Computed values

LDA gives B1 SrS an electron effective mass of 0.38 m_0.

HSE06@PBE predicts that SnGeSe2(110) (space group Cmc2_1) (t_film = 8.3 Å) has a calculated smallest valence-to-conduction band gap at the same k-point of 1.307 eV.

WC gives Hf4CN3 (space group Pm-3m) (remark: doubtful) a DOS near EF (about ±0.4 eV) of 0.258 states/eV per atom.

PBEsol predicts that the (001) facet of chromium titanium sulfide Cr2TiS4 (space group C2/m) (t_film = 15.8 Å) has an electron work function of 4.80 eV.

PBE gives a neutral Ge vacancy (site 3 of 3) in Ge3Si (space group R-3m) (32-atom cell) a calculated HOMO-LUMO gap of 0.000 eV.

HSE06@PBE gives the (100) surface of Cd2HgTe3 (space group I-4m2) (4.7 Å film) an ionization potential of 5.73 eV.

HSE06 predicts that Cd3SSeTe (space group Imm2) has a calculated smallest valence-to-conduction band gap at the same k-point of 1.305 eV.

When ZnSnP2 (I-42d) is measured, the ionisation energy is 5.2 eV. PBE gives chalcopyrite ZnSnP2(110) (space group I-42d) (t_film = 8.0 Å) an ionization potential of 5.13 eV.

PET-OMat-S (machine-learned potential) predicts that the neutral point defect P_{i} in In6P5As (space group C222) (vs. pure elements, 24 atoms/cell) has an E_form of 2.50 eV.

PBE predicts that the (100) facet of Ag-In compound AgIn (space group C2/m) (t_film = 4.9 Å) has a surface energy per unit area of 0.49 J/m2.

PBEsol predicts that the (100) surface of TiMnSi2 (space group Pmn21) (3.8 Å film) has a magnetic moment per atom of 0.47 μ_B/atom.

PBE+D2 predicts that rutile-type RuO2(001) (t_film = 4.6 Å) (remark: doubtful: it includes the strain energy of another functional's geometry) has a surface energy per unit area of 2.46 J/m2.

Experimentally, Ti (P63/mmc) has a work function of 4.3 eV (typical literature value). PBE gives the (10-10) surface of α-Ti (space group P63/mmc) (10.2 Å film) an electron work function of 3.86 eV.

PET-OMat-S+D3(BJ) (machine-learned potential) predicts that a freestanding sheet of MnBiSbTe4 (space group R3m) (number of layers: 1) has a formation enthalpy of -0.12 eV per atom.

optB88-vdW gives the neutral point defect Ta_{Pb} in lead scandium tantalum oxide Pb2ScTaO6 (space group Amm2) (30-atom supercell) a calculated largest energy gap near the Fermi level of 1.458 eV and a calculated HOMO-LUMO gap of 0.000 eV.

PBEsol gives hcp Mn a DOS near EF (about ±0.2 eV) of 1.367 states/eV per atom and an average vF of 3.218 10⁵ m/s.

optB88-vdW gives a sheet of WMoTe4 (space group Cm) (1 layer) a calculated band gap Eg of 1.17 eV.

PET-OMat-S (machine-learned potential) gives fluorite-type LuH2(111) (t_film = 8.7 Å) a surface energy per unit area of 0.87 J/m2.

PBEsol gives the neutral point defect V_{Te} (next to 3 Ge and 3 Te) in GeSb2Te4 (space group R-3m) (28-atom supercell) an average displacement of first-nearest-neighbor atoms away from the defect site of -0.002 Å and a largest atomic shift in the host crystal of 0.146 Å.

PBE predicts that the (100) facet of cassiterite (SnO2) (t_film = 4.8 Å) has a mean nearest-neighbor separation of 2.026 Å, a film thickness measured between the outermost atomic centers of 4.513 Å and a shortest interatomic distance d_min of 2.020 Å.

optB88-vdW gives the Ti-Ta-Al compound TiTaAl6 (space group P4/mmm) a DOS near EF (about ±0.4 eV) of 0.315 states/eV per atom.

PET-OMat-S (machine-learned potential) predicts that the neutral point defect Te_{Se} in Cd2Zn2SeTe3 (space group Pmm2) (vs. pure elements, 32 atoms/cell) has an E_form of 0.36 eV.

MACE-MPA-0 (machine-learned potential) gives the barium nickel arsenide BaNi2As2 (space group C2/m) a volume per atom of 20.4 Å^3/atom.

MACE-MPA-0+D3(BJ) (machine-learned potential) gives the neutral point defect V_{Li} in LiBiCl2Br2 (space group Cmmm) (vs. pure elements, 24 atoms/cell) an E_form of 3.69 eV.

r²SCAN gives the (010) facet of Ag-Cu-Sn compound Ag2CuSn (space group P2_1/m) (t_film = 9.3 Å) a DOS near EF (about ±0.2 eV) of 0.268 states/eV per atom.

PBEsol+D3 gives In4Se3S (space group C2/m) an electron effective mass of 0.07 m_0.

PBE0@PBE gives a freestanding sheet of indium gallium sulfide InGaS2 (space group R3m) (N = 2 layers) a calculated band gap Eg of 2.94 eV.

PBEsol gives the tantalum tungsten oxide TaWO4 (space group P-42_1m) a volume per atom of 11.4 Å^3/atom.

PBE+D4 predicts that the (11-20) facet of strontium zinc aluminum silicide SrZnAlSi2 (space group P3m1) (t_film = 4.2 Å) has a DOS near EF (about ±0.2 eV) of 1.016 states/eV per atom.

LDA gives the point defect Pb_{In} in indium aluminum nitride InAlN2 (space group I-42d) (1 out of 8) (remark: doubtful) a total magnetic moment per cell of 0.362 μ_B and a largest local spin magnetic moment μ_spin of 0.050 μ_B.

PBE gives the (100) surface of AuIn2 (space group P4/nmm) (8.9 Å film) an electron work function of 4.15 eV.

PBEsol predicts that YCu (space group Pm-3m) has a DOS near EF (about ±0.4 eV) of 0.686 states/eV per atom.